Calculations on cubic Cu2AuAl (space group Fm-3m) (at 2.5 GPa) with DFT-PBEsol yield a lattice parameter along the a axis of 5.978 Å, a theoretical density of 10.91 g cm⁻³, a mean nearest-neighbor separation of 2.588 Å, a shortest bond length from Cu to its first coordination sphere of 2.588 Å, a d_max from Cu to its first coordination shell of 2.588 Å and a volume change of -1.539 %.
With DFT-PBEsol, we obtain for PbBi2TiO6 (space group Pmm2) an atomic volume of 17 Å3/atom.
Calculations on TiO2 (space group P42/nmc) with DFT-PBE yield an atomic volume of 10 Å3/atom. In experiments on TiO2 (P42/mnm), the volume is 10.39 Å³/atom (300 K, diffraction).
Calculations on hexagonal ordered CoBr1.5I0.5 (space group P-6m2) with DFT (LDA) yield an E_form of -0.2 eV atom⁻¹.